DFT results

Compound	Space group	Case	Functional	Result	experiment
Zn2Mg3O5	No. 166	neutral zinc monovacancy (V_Zn), 40-atom cell	r²SCAN	total spin moment ms of the cell 2 μB; maximum atom-resolved spin moment 0.207 μB	-
PtIr(100) slab	No. 12	13.5 Å film	MACE-MPA-0 (machine-learned potential)	specific surface energy 1.98 J/m2	-
B4 MgO(10-10) slab	-	11.4 Å film	GGA-PBEsol	⟨dNN⟩ 1.935 Å; extent of the slab's atomic coordinates along the surface normal 9.389 Å; minimum atomic pair distance r_min 1.886 Å	-
CuBa2O2Cl	No. 166	neutral chlorine monovacancy (V_Cl), 24-atom cell	r²SCAN	calculated widest band gap in the vicinity of the Fermi level 1.266 eV; calculated HOMO-LUMO gap 0.565 eV	-
Ni3S2	-	(10-11)-oriented slab, about 8 Å thick	GGA-PBE	mean density of states in a window of roughly ±0.2 eV centred on EF 0.604 states/eV per atom	-
RhCu	P-6m2	-	r²SCAN	mean density of states in a window of roughly ±0.2 eV centred on EF 1.035 states/eV per atom; mean magnitude of the group velocity on the Fermi surface 3.682 10⁵ m/s	-
wurtzite GaP(10-10) slab	No. 186	10.0 Å film	PBE0@PBE	electron affinity (EA) 3.19 eV	GaP (F-43m): electron affinity 4 eV (300 K)
CuCaP	No. 194	-	r²SCAN	cell volume per atom 18.4 Å^3/atom	-
alpha-quartz GeO2	No. 154	-	rigid-ion Morse (force field)	cell volume per atom 16.6 Å^3/atom	volume 13.54 Å³/atom (298 K, diffraction)
Rb3CsAs4O8	No. 6	-	r²SCAN	heat of formation -1.67 eV/atom	-
zinc-blende GaN	No. 216	oxygen on the nitrogen site (O_N), 1 in 16	SevenNet-0+D3(BJ) (machine-learned potential)	ΔE_sub -1.46 eV	-
Ag2Sr(110) slab	No. 74	10.3 Å film	GGA-PBE	⟨dNN⟩ 2.965 Å; extent of the slab's atomic coordinates along the surface normal 9.495 Å; minimum atomic pair distance r_min 2.795 Å	-